crystal  space group  theory  volume per atom [Å^3/atom]  measured
BiLaO₂I₂  P4mm  r²SCAN  27  -
Y₂SiCl₂  R3̄m  r2SCAN+D4  27  -
Ba₂TeF₂  I4/mmm  rev-vdW-DF2  26  -
MnLi₄GeO₆  C2  r2SCAN+U  8  -
tetragonal TiPbO₃  -  r2SCAN+rVV10  13  volume 12.62 Å³/atom (298 K, diffraction)
Hf₃Sr₂O₈  C2/m  r²SCAN  15  -
LiGdUF8  I-4  r2SCAN+U  14  -
Th₂CI₃  C2/m  r²SCAN  35  -
AlAsO₄  I4̄  r²SCAN  16  AlAsO4 (P3121): volume 13.68 Å³/atom (diffraction)
TmMg3Au2  P-62m  r²SCAN  21  -
beta-NaVO3  Pnma  r²SCAN  14  volume 13.85 Å³/atom (diffraction)
ZrGeSi  P6̄m2  r²SCAN  18  -
Al₂Nb₃C  P4₁32  r²SCAN  15  -
AgZn2GaSe4  I-42m  r2SCAN+rVV10  23  -
La6Ga11TaO28  C2  r²SCAN  13  -
Ni₃CuO₆  Cmmm  r²SCAN  9  -
Ru₃Mo  P6̄m2  r²SCAN  14  -
Zn₂Ag₄Zr₃  I4/mmm  r²SCAN  18  -
MgRhSb  F-43m  r²SCAN  20  -
Hf₂SeS₅  Pm  r2SCAN+rVV10  21  -
LaDyIn2O6  Pmn21  r2SCAN+rVV10  13  -
Zn₄TeSe₃  R3m  r²SCAN  24  -
Al₈Mn₄Th  I4/mmm  r²SCAN  16  -
Mg₅SrSi₂  Immm  r²SCAN  23  -